DFT results

Calculations on WPd4 [R-3m] with HSE12s yield a calculated band-gap energy of 0.0 eV.
With DFT-LDA, we obtain for a neutral Si-site vacancy (site 1 of 3) in ordered Si₀.₅Ge₀.₁₂₅Sn₀.₃₇₅ [Amm2, #38] (32-atom cell, chemical potentials of the pure elements) (remark: doubtful: it includes the strain energy of another functional's geometry) a formation energy E_f of 1.5 eV.
Calculations on the (101) surface of Ba₃Mg₂ [P4/mmm, #123] (8.4-Å-thick slab) with HSE06 hybrid DFT yield a work function of 2.6 eV.
With DFT-LDA, we obtain for the (110) surface of RuIr [I4₁/amd, #141] (8.1-Å-thick slab) (remark: doubtful: it includes the strain energy of another functional's geometry) a specific surface energy of 3.8 J/m2.
With DFT (PBEsol), we obtain for BaMnP₂S₈ [P3̄, #147] a volume of 20 Å3/atom.
With HSE06 hybrid DFT, we obtain for the (110) surface of Sr2Ca [I4/mmm] (5.8 Å film) a work function of 2.5 eV.
With MVS, we obtain for a slab model of the (112̄0) surface of Zr₃O (~11 Å thick, outermost Zr replaced by Ti) a magnetic moment per atom of 0.3 μB/atom.
Calculations on a neutral Te vacancy (site 5 of 5) in Zr3SeTe5 [P3m1] (36-atom cell) with r2SCAN+D3(BJ) yield a density of electronic states g(E) within roughly 0.4 eV on either side of the Fermi level of 0.346 states/eV per atom.
With DFT (PBEsol), we obtain for Ta₄Nb₂C₅ [C2/m, #12] a density of electronic states g(E) within roughly 0.4 eV on either side of the Fermi level of 0.339 states/eV per atom.
Calculations on the (001) surface of CsTeSe₃ [P2₁/c, #14] (19.6-Å-thick slab) with r2SCAN+D3(BJ) yield a specific surface energy of 0.3 J/m2.
Calculations on a (001) film of Zn3In (about 8 Å thick, with Al for the outermost In) with HSE12s yield a density of electronic states g(E) within roughly 0.2 eV on either side of the Fermi level of 0.263 states/eV per atom.
Experiment gives ScNi2Ga (Fm-3m) a volume of 13.67 Å³/atom (diffraction). With PET-OMat-S (machine-learned potential), we obtain for ScNi₂Ga [Fm3̄m, #225] a volume of 14 Å3/atom.
Calculations on ordered Cd₀.₈Hg₀.₂S₀.₈Se₀.₂ [Imm2, #44] with optB88-vdW yield an electron effective mass of 0.06 m_e.
With vdW-DF-cx, we obtain for Al₃Ga₂N₃As₂ [C2, #5] (remark: doubtful: it includes the strain energy of another functional's geometry) a formation energy from the elements of -0.7 eV/atom.
Calculations on La substituting for Ti in L12 TiPt₃ (sublattice concentration 1/8) with DFT (PBEsol) (remark: doubtful) yield a ΔE_sub of 0.7 eV.
Calculations on the (110) surface of Heusler NbNi₂Ga [Fm3̄m, #225] (6.3-Å-thick slab) with vdW-DF-cx yield a density of electronic states g(E) within roughly 0.2 eV on either side of the Fermi level of 0.950 states/eV per atom.